DFT results

We ran HISS on a chlorine dopant on an oxygen site (ClO) in CdCoC₂O₆ (R3̄) (1 in 24) and found that its calculated gap between filled and empty levels is 2.693 eV, its net spin moment of the cell is 11 μB and its largest spin moment on one atom is 2.758 μB. When stannite-type Cu₂CdGeTe₄ is calculated with WC, the calculated widest gap near the Fermi level is 0.413 eV and the calculated gap between filled and empty levels is 0.000 eV. We ran HISS on the (100) FeCoPtNi surface (I4̄m2) (7.3 Å film) (remark: doubtful: the cells may be in different spin or electronic states, so their differences needn't come from the stated change) and found that its density of states within about 0.2 eV of the Fermi level is 0.272 states/eV per atom and its spin polarisation near the Fermi level is -17.41 %. When a selenium dopant on an iodine site (SeI) (next to 2 I) in SbI₃Cl₈ (P1̄) (16.7% Se) is calculated with HSE06@PBE, the calculated gap between filled and empty levels is 0.705 eV, the net spin moment of the cell is 1 μB and the largest spin moment on one atom is 0.167 μB. When neutral tin on the lithium site (SnLi) (site 1 of 2) in wurtz-kesterite Li₂CoSnS₄ (32-atom cell) is calculated with r²SCAN, the net spin moment of the cell is 11 μB and the largest spin moment on one atom is 2.358 μB. When the (100) surface of Pt2GeSn (Pmmn) (11.9 Å film) is calculated with HSE06, the work function is 4.67 eV. We ran r2SCAN+SOC on SrAu₂Zn₂ (I4/mmm) and found that its density of states within about 0.4 eV of the Fermi level is 0.389 states/eV per atom. When the (112̄0) AlB₃P₂As₂ surface (P3m1) (5.1 Å film) is calculated with v2-sregTM, the ionization energy is 5.40 eV. We ran PBEsol+DMFT on RhPdO2 (R-3m) and found that its calculated band gap is 0.00 eV. Experiment gives it a band gap of 0 eV (metallic, no gap). When a bismuth dopant on a selenium site (BiSe) in a sheet of NbWS₃Se (1 in 6) is calculated with LDA, the density of states within about 0.4 eV of the Fermi level is 0.449 states/eV per atom. When a neutral vacancy on the germanium sublattice (VGe) (site 3 of 12) in Ge₃Si (Pm) (64-atom cell, Si-rich) is calculated with PET-OMAD-S (machine-learned potential), the formation energy is 2.47 eV. When SnGe₂N₄ (Fd3̄m) is calculated with LDA, the formation energy is -0.38 eV/atom. We ran PET-OMat-S (machine-learned potential) on Y5PtAu4 (P4/mmm) and found that its formation energy is -0.95 eV/atom. We ran r²SCAN on Hf substituting for Sc (10-fold site) in Sc2PdZn5 (P21/m) (1 in 8) and found that its lattice constant a is 3.517 Å, its lattice constant b is 9.042 Å, its lattice constant c is 8.564 Å, its mean distance from the doped site to its 10 nearest neighbours is 2.837 Å and its change in volume per atom is -0.226 %. When P substituting for Ge (site 3 of 5) in SnGe5Si8 (Imm2) (1 in 10) is calculated with LDA, the calculated gap between filled and empty levels is 0.000 eV and the calculated widest gap near the Fermi level is 0.245 eV. We ran HISS on the (111) Ba₆Sr₂Pd surface (Fm3̄m) (14.4 Å film) (remark: doubtful: it includes the strain energy of another functional's geometry) and found that its surface energy is 0.27 J/m2. We ran PET-OMAD-S (machine-learned potential) on the (110) Ta₅Pd surface (P4/mmm) (9.3 Å film) and found that its surface energy is 2.47 J/m2. When the (112̄0) ZnAlPS surface (R3m) (17.2 Å film) is calculated with mTASK, the ionization energy is 6.12 eV. When LaY₃Te₄O₄ (C2) is calculated with SCAN+rVV10, the density of states within about 0.4 eV of the Fermi level is 0.186 states/eV per atom. When Mg₂CdZnSe₄ (Cm) is calculated with MACE-MPA-0 (machine-learned potential), the volume is 27.0 Å³/atom. We ran mBJ on Be2ZnSe3 (Cc) and found that its calculated widest gap near the Fermi level is 3.627 eV and its calculated gap between filled and empty levels is 3.627 eV. When the (101̄0) Sc₃As₂S surface (P3̄m1) (6.5 Å film) is calculated with r2SCAN+D3(BJ), the calculated band gap is 0.00 eV. When CaYIn₆ (P4/mmm) is calculated with SCAN+rVV10, the density of states within about 0.4 eV of the Fermi level is 0.432 states/eV per atom. When the (110) Ru₄FeIr₄ surface (I4/mmm) (11.3 Å film) is calculated with r2SCAN+rVV10, the work function is 5.22 eV.